Compound  Symmetry  System  Theory  Atomic volume [Å³/atom]  experimental value
MnSi₂Bi  P1  -  r²SCAN+rVV10  18  -
Ni2AlZr2N5  Amm2  -  r²SCAN  11  -
MnTiIrO₆  P2₁/c  -  r²SCAN+U  10  -
BeGa₂GeN₄  I4̄  -  r²SCAN  10  -
TaRh₃Ge₃  P1  -  r²SCAN  16  -
ScFeCo  Imma  -  r²SCAN  14  -
Ba₂CePtO₆  Fm3̄m  -  HSE  15  volume = 14.86 Å³/atom (diffraction)
NaCdAs  P6₃mc  -  r²SCAN  22  NaCdAs (Pnma): volume = 22.71 Å³/atom (diffraction)
Y₂AgCuO₄  P1̄  -  r²SCAN  15  -
TaGe₉  Pmma  -  r²SCAN  21  -
Ga₂SbAs  I4̄2d  -  r²SCAN+rVV10  25  -
In₂TeSe₅  P3̄m1  -  r²SCAN+rVV10  26  -
ScInO₃  C2/m  -  r²SCAN  13  -
Fe₂CoRhAl₄  R3̄m  -  GGA-PBEsol  12  -
HfTaMoSe₆  P3  -  r²SCAN+rVV10  23  -
Al2GeSb2  P-421m  -  r²SCAN+rVV10  28  -
Sn₂₉Si₃₁Bi₁₀  P3  NSP calculation  r²SCAN  29  -
FeSc₂TaS₆  Cmc2₁  -  r²SCAN+rVV10  19  -
ScTi₄N₅  C2/m  -  r²SCAN  10  -
TlAgHg₂Si₂O₂F₁₂  P1  -  r²SCAN  12  -
HfOs  Pm3̄m  -  SCAN  17  volume = 16.99 Å³/atom (diffraction)
CoGaSn₂Sb₃  Pmn2₁  -  r²SCAN+rVV10  23  -
BaLaNiRuO6  R3  -  r²SCAN  12  -
YMn2Al2C  P4/mmm  no spin  r²SCAN  14  -
PbCu2O4  I41/a  -  r²SCAN  11  -
Mg₂(BO₃)(OH)  P2₁  -  r²SCAN+rVV10  12  -
PdTaBO₆  P4₂/m  -  r²SCAN  9  -
HfMo₂O₅  Cc  -  r²SCAN  11  -
TiNbMn₃Al  P6₃mc  -  r²SCAN  15  -
SrYGaTe4  Pnma  -  r²SCAN  37  -
MgSnSb₂  P4̄2c  -  r²SCAN+rVV10  34  -
Nb₃N₄  Cmcm  -  r²SCAN  11  -